Simulation summary

* Co8Ni in I4/mmm: DFT-PBEsol elastic constant C13 198.6 GPa, elastic constant C33 334.1 GPa, elastic constant C44 169.2 GPa, largest spin moment on one atom 1.653 μB, Poisson's ratio (Hill average) 0.295, longitudinal speed of sound in a polycrystal 6.502 km/s
* HfPdCu in I4mm: DFT-PBEsol elastic constant C13 121.2 GPa, elastic constant C33 310.4 GPa, elastic constant C44 68.16 GPa, Poisson's ratio (Hill average) 0.336, longitudinal speed of sound in a polycrystal 4.503 km/s, transverse speed of sound in a polycrystal 2.239 km/s
* MgCo2In in P4/mmm: DFT-PBEsol elastic constant C13 104.0 GPa, elastic constant C33 197.6 GPa, elastic constant C44 103.3 GPa, Poisson's ratio (Hill average) 0.261, longitudinal speed of sound in a polycrystal 5.530 km/s, transverse speed of sound in a polycrystal 3.145 km/s
* Mo8Co in I4/mmm: DFT-PBEsol elastic constant C13 186.7 GPa, elastic constant C33 446.0 GPa, elastic constant C44 108.0 GPa, largest spin moment on one atom 1.579 μB, Poisson's ratio (Hill average) 0.321, longitudinal speed of sound in a polycrystal 6.346 km/s
* Zr6VCrMn8 in I4/mmm: DFT-PBEsol (remark: doubtful) elastic constant C13 95.27 GPa, elastic constant C33 304.4 GPa, elastic constant C44 33.90 GPa, largest spin moment on one atom 1.173 μB, Poisson's ratio (Hill average) 0.344, longitudinal speed of sound in a polycrystal 5.454 km/s
* Ga2Al2As3Sb in R3m: DFT (r2SCAN) elastic constant C13 32.06 GPa, elastic constant C33 142.2 GPa, elastic constant C44 36.18 GPa, Poisson's ratio (Hill average) 0.245, Vickers hardness (empirical estimate) 6.208 GPa, longitudinal speed of sound in a polycrystal 5.148 km/s
* NpRu2Si2 in I4/mmm: DFT-PBEsol elastic constant C13 119.3 GPa, elastic constant C33 271.1 GPa, elastic constant C44 63.02 GPa, largest spin moment on one atom 3.363 μB, Poisson's ratio (Hill average) 0.353 [experimental value: ordered moment 1.5 μB (for Np)]
* MgNiGa in I4mm, fixed MgPdGa cell: DFT (r2SCAN) elastic constant C13 32.19 GPa, elastic constant C33 75.05 GPa, elastic constant C44 52.88 GPa, Poisson's ratio (Hill average) 0.252
* Gd3O in P6322: DFT-PBEsol elastic constant C13 35.59 GPa, elastic constant C33 108.6 GPa, elastic constant C44 32.25 GPa, largest spin moment on one atom 7.046 μB, Poisson's ratio (Hill average) 0.269, longitudinal speed of sound in a polycrystal 3.480 km/s
* Tl2TeCl4I2 in I4/m: DFT (r2SCAN) elastic constant C13 10.77 GPa, elastic constant C33 28.51 GPa, elastic constant C44 7.29 GPa, Poisson's ratio (Hill average) 0.296, longitudinal speed of sound in a polycrystal 2.091 km/s, transverse speed of sound in a polycrystal 1.125 km/s
* TiRu2Ni in P4/mmm: DFT-PBEsol elastic constant C13 216.9 GPa, elastic constant C33 314.4 GPa, elastic constant C44 165.0 GPa, Poisson's ratio (Hill average) 0.305, longitudinal speed of sound in a polycrystal 6.409 km/s, transverse speed of sound in a polycrystal 3.393 km/s
* Rh2AgCu3 in P4/mmm: DFT-PBEsol elastic constant C13 174.2 GPa, elastic constant C33 196.3 GPa, elastic constant C44 100.8 GPa, largest spin moment on one atom 0.361 μB, Poisson's ratio (Hill average) 0.368, longitudinal speed of sound in a polycrystal 4.903 km/s
* LiMnBi in P4/nmm: DFT (r2SCAN) (remark: not the ground state) elastic constant C13 20.40 GPa, elastic constant C33 50.98 GPa, elastic constant C44 21.57 GPa, largest spin moment on one atom 4.626 μB, orbital moment of the most magnetic element 0.037 μB, Poisson's ratio (Hill average) 0.246
* Mn2Ru4SiGe in P4/mmm: DFT (r2SCAN) elastic constant C13 173.6 GPa, elastic constant C33 392.9 GPa, elastic constant C44 153.4 GPa, largest spin moment on one atom 3.451 μB, Poisson's ratio (Hill average) 0.270, longitudinal speed of sound in a polycrystal 6.600 km/s
* ZnY2GeN4 in I-42m: DFT-PBEsol elastic constant C13 111.6 GPa, elastic constant C33 156.2 GPa, elastic constant C44 25.48 GPa, Poisson's ratio (Hill average) 0.393, longitudinal speed of sound in a polycrystal 5.588 km/s, transverse speed of sound in a polycrystal 2.345 km/s
* BeMg3S4 in I-42m, fixed BeCd3S4 cell: DFT (r2SCAN) elastic constant C13 36.14 GPa, elastic constant C33 70.41 GPa, elastic constant C44 37.51 GPa, Poisson's ratio (Hill average) 0.255, longitudinal speed of sound in a polycrystal 6.590 km/s, transverse speed of sound in a polycrystal 3.780 km/s